compound  symmetry  measured  method  remark  result
hexagonal dinickel silicide  -  volume 10.51 Å³/atom (diffraction)  PBEsol  -  V/N 11 Å^3/atom
Sn4ZnS5  I4/mmm  -  rev-vdW-DF2  -  V/N 24 Å^3/atom
Cd2SSe  Pmn2_1  -  Stillinger-Weber (force field)  -  relative energy E_rel (reference: Cm ordering) -0.059 meV atom⁻¹
ZnSnO2  P4mm  -  r2SCAN  doubtful: it includes the strain energy of another functional's geometry  ΔEf -1.3 eV per atom